Computed values

Q: What does r²SCAN give for beta-cobalt monoaluminide?
A: The mean atomic volume is 11.3 Å3/atom.

Task: estimate the r²SCAN+D3(BJ) result for In2TeSe (Cm).
Answer: mean atomic volume 33.0 Å3/atom

Q: What does PBEsol give for lead zirconate titanate 50/50 (Pb2ZrTiO6) (Amm2)?
A: The mean atomic volume is 13.5 Å3/atom.

Task: estimate the PBEsol result for Ni2GeSi (Pmn21).
Answer: mean atomic volume 12.5 Å3/atom

Task: estimate the PBE result for Tl2Al2P2SbAs (Pm).
Answer: mean atomic volume 27.5 Å3/atom

Experiment gives AuCd (Pm-3m) a volume of 18.30 Å³/atom (diffraction).
Task: estimate the PBEsol result for AuCd (P-6m2).
Answer: mean atomic volume 18.3 Å3/atom

Task: estimate the PBEsol result for Ti5Ni3Si8 (titanium nickel silicide) (Pm).
Answer: mean atomic volume 13.4 Å3/atom

Q: What does SevenNet-0 (machine-learned potential) give for hafnium zirconate (HfZrO4) (Pc)?
A: The mean atomic volume is 11.9 Å3/atom.

Task: estimate the MACE-MPA-0 (machine-learned potential) result for TiWSi4 (titanium tungsten silicide) (F222).
Answer: mean atomic volume 13.7 Å3/atom

Task: estimate the vdW-DF-cx result for Ni2Al3In3 intermetallic (P2/m).
Answer: mean atomic volume 17.7 Å3/atom

Q: What does PBE give for ZrInCN (P4/mmm)?
A: The mean atomic volume is 13.2 Å3/atom.

Task: estimate the PBEsol result for Cd3ZnSe4 (cadmium zinc selenide) (Cm).
Answer: mean atomic volume 26.7 Å3/atom

Q: What does PBEsol give for AlGaAs2 (aluminum gallium arsenide) (Cm) (remark: doubtful)?
A: The mean atomic volume is 23.0 Å3/atom.

Q: What does PBEsol give for Nb2W3 intermetallic (C2/m)?
A: The mean atomic volume is 16.3 Å3/atom.

Q: What does PBE give for Al8In2P5Sb2As3 (Cm)?
A: The mean atomic volume is 24.3 Å3/atom.

Task: estimate the EAM (force field) result for Ta3Mo5 intermetallic (Im-3m).
Answer: mean atomic volume 16.4 Å3/atom

Task: estimate the r²SCAN result for Ga3AlSb4 (gallium aluminum antimonide) (Cm).
Answer: mean atomic volume 29.0 Å3/atom

When Ge (Fd-3m) is measured, the volume is 22.64 Å³/atom (298 K, diffraction).
Q: What does r²SCAN give for hcp germanium?
A: The mean atomic volume is 18.6 Å3/atom.

Task: estimate the PET-MAD-S 1.6 (machine-learned potential) result for Cd2ZnMg3S3Se3 (Cm).
Answer: mean atomic volume 24.6 Å3/atom

Q: What does PET-OMat-S (machine-learned potential) give for Si2CN4 (Aea2)?
A: The mean atomic volume is 13.5 Å3/atom.

Task: estimate the PET-OMat-S (machine-learned potential) result for Sn2Ge2Te3Se (Cm).
Answer: mean atomic volume 30.4 Å3/atom

Q: What does AM05 give for Ru4GeSn3 (R3)?
A: The mean atomic volume is 16.1 Å3/atom.

Measurements on ZnSe (F-43m) find a volume of 22.55 Å³/atom (diffraction).
Task: estimate the Stillinger-Weber (force field) result for 4H-zinc monoselenide.
Answer: mean atomic volume 22.8 Å3/atom

Experimentally, ZnO (P63mc) has a volume of 11.90 Å³/atom (298 K, diffraction).
Task: estimate the MACE-MPA-0 (machine-learned potential) result for rock-salt zinc monoxide (Fm-3m).
Answer: mean atomic volume 10.2 Å3/atom

Q: What does r²SCAN give for InGa2Al3P6 (indium gallium aluminum phosphide) (Cm)?
A: The mean atomic volume is 21.3 Å3/atom.

Q: What does MACE-MPA-0 (machine-learned potential) give for NbNiAl2 intermetallic (I-4m2)?
A: The mean atomic volume is 14.9 Å3/atom.

Q: What does LDA give for InGa2Al2SbAs4 (Cm)?
A: The mean atomic volume is 24.4 Å3/atom.

Task: estimate the PET-OMat-S (machine-learned potential) result for Hg2SeTe (P3m1).
Answer: mean atomic volume 33.9 Å3/atom

Task: estimate the PET-OMAD-S (machine-learned potential) result for CuYAsP (P4/nmm).
Answer: mean atomic volume 17.2 Å3/atom

Q: What does MACE-MPA-0 (machine-learned potential) give for CuSnAs2 (copper tin arsenide) (I-42d)?
A: The mean atomic volume is 24.8 Å3/atom.

Q: What does MACE-MPA-0 (machine-learned potential) give for Pb2ZrNbO6 (lead zirconium niobium oxide) (P4/m)?
A: The mean atomic volume is 14.2 Å3/atom.

Task: estimate the PET-OMAD-S (machine-learned potential) result for Pd5PtGe3 (Amm2).
Answer: mean atomic volume 14.7 Å3/atom